PBEsol predicts that rock-salt HfN [Fm-3m, cubic] has an elastic tensor component C12 of 254.1 GPa, an elastic tensor component C13 of 109.6 GPa, an elastic tensor component C33 of 652.9 GPa and an elastic tensor component C44 of 122.8 GPa. Experiment gives HfN (Fm-3m) a C12 of 119 GPa (295 K, neutron scattering) and a C44 of 150 GPa (rock salt).